DFT results

vdW-DF3-opt1 predicts that cubic YAgCuPb (F-43m) has a calculated E_gap of 0.0 eV.
PBEsol+DMFT predicts that orthorhombic CrRuP (Pnma) ((001) biaxial strain, ε = +2.4%) has a largest paramagnetic-state d-shell local moment at long times of 3.457 Bohr magnetons and a largest instantaneous d-shell moment m_inst of 3.709 Bohr magnetons.
rSCAN gives monoclinic YIn2BiTe4 (P2/m) (remark: doubtful: it includes the strain energy of another functional's geometry) a formation enthalpy of -0.7 eV per atom.
SOGGA predicts that orthorhombic Fe6Al5Ge (Cmmm) (remark: doubtful: it includes the strain energy of another functional's geometry) has a formation enthalpy of -0.4 eV per atom.
PBEsol gives monoclinic La4BiAs2Te (P2/m) a density of states within about 0.2 eV of the Fermi energy of 0.337 states/eV per atom, a VRH shear modulus G of 35.64 GPa, a VRH-averaged elastic modulus E of 90.26 GPa, a Hill-averaged Poisson ratio of 0.266, a polycrystalline longitudinal sound velocity of 4.010 km s⁻¹ and a transverse acoustic velocity vT in polycrystalline form of 2.263 km s⁻¹.
PBEsol gives orthorhombic Zr3Co4Ge2Si2 (Immm) a B0 of 187 GPa.
r2SCAN gives rock-salt MgS (Fm-3m) a V/N of 18 Å³ per atom. In the lab, it shows a volume of 17.61 Å³/atom (diffraction).
GW (G₀W₀@PBE) predicts that monoclinic WMoSSe3 (P21/m) (under an applied pressure of 1 GPa) has a calculated E_gap of 1.2 eV.